Y3CuSiSe7 (P63): theory against experiment

Density: experiment: 5.565 g/cm³ (hexagonal, calculated from X-ray cell) | calculated: r2SCAN 5.45 g/cm³; HSE06 5.49 g/cm³
Lattice constant a: experiment: 10.269 Å (single crystal, single-crystal X-ray diffraction) | calculated: r2SCAN 10.31 Å
Lattice constant c: experiment: 5.954 Å (hexagonal) | calculated: r2SCAN 6.035 Å